{"compound": "hcp Cu", "method": "vdW-DF", "remark": "without LO-TO splitting", "highest zone-center phonon [cm⁻¹]": 229}
{"compound": "YSc3AlN5", "space_group": "R3m", "method": "r²SCAN", "remark": "without LO-TO splitting", "highest zone-center phonon [cm⁻¹]": 688}
{"compound": "hcp Ni", "method": "GGA-PBEsol", "remark": "without LO-TO splitting", "highest zone-center phonon [cm⁻¹]": 306}
{"compound": "K2PdC2", "space_group": "P-3m1, trigonal", "system": "+1.2% uniaxial deformation along [0001]", "method": "GGA-PBE", "remark": "without LO-TO splitting", "highest zone-center phonon [cm⁻¹]": 1809, "measured": "unstrained K2PdC2 (P-3m1): highest zone-centre phonon 1850 cm⁻¹ (powder, Raman)"}
{"compound": "MnFe2Co2Ni7", "space_group": "Pmmm, orthorhombic", "method": "PET-OMat-S (machine-learned potential)", "remark": "without LO-TO splitting", "highest zone-center phonon [cm⁻¹]": 280}
{"compound": "ordered Mg0.5Zn0.5O", "space_group": "R-3m, rhombohedral", "system": "(0001) in-plane biaxial strain of +2%", "method": "GGA-PBE", "remark": "without LO-TO splitting", "highest zone-center phonon [cm⁻¹]": 504}
{"compound": "TiSiO4", "space_group": "Cmmm, orthorhombic", "system": "(010) in-plane biaxial strain of -2.25%", "method": "rigid-ion Morse (force field)", "remark": "without LO-TO splitting", "highest zone-center phonon [cm⁻¹]": 996}
{"compound": "LiBaBi", "space_group": "P-62m, hexagonal", "system": "-1% uniaxial deformation along [0001]", "method": "SevenNet-0 (machine-learned potential)", "remark": "without LO-TO splitting", "highest zone-center phonon [cm⁻¹]": 197}
{"compound": "C", "system": "freestanding sheet, +1.2% in-plane biaxial strain", "method": "GGA-PBEsol", "remark": "without LO-TO splitting", "highest zone-center phonon [cm⁻¹]": 1510}
{"compound": "GaAlSb2", "space_group": "P-4m2", "system": "-3% biaxial strain in the (001) plane, other dimensions held", "method": "RPBE", "remark": "without LO-TO splitting", "highest zone-center phonon [cm⁻¹]": 339}
{"compound": "TaTe2", "space_group": "P6_3/mmc, hexagonal", "method": "LDA", "remark": "without LO-TO splitting", "highest zone-center phonon [cm⁻¹]": 219}
{"compound": "cubic CsO4Cl", "method": "PET-OMat-S (machine-learned potential)", "remark": "without LO-TO splitting", "highest zone-center phonon [cm⁻¹]": 1011}
{"compound": "ordered In1.5Al0.5O3", "space_group": "R3, rhombohedral", "method": "GGA-PBE", "remark": "without LO-TO splitting", "highest zone-center phonon [cm⁻¹]": 607}
{"compound": "ordered Ga0.5Al0.5As0.5Sb0.5", "space_group": "P3m1, trigonal", "system": "(0001) plane strained biaxially by -1.5%, remaining dimensions unchanged", "method": "PET-MAD-S 1.6 (machine-learned potential)", "remark": "without LO-TO splitting", "highest zone-center phonon [cm⁻¹]": 367}
{"compound": "fluoroperovskite CsCaF3", "method": "LDA", "remark": "without LO-TO splitting", "highest zone-center phonon [cm⁻¹]": 411}
{"compound": "LiAsF4", "space_group": "C2/m, monoclinic", "method": "PBE+D3(BJ)", "remark": "without LO-TO splitting", "highest zone-center phonon [cm⁻¹]": 452}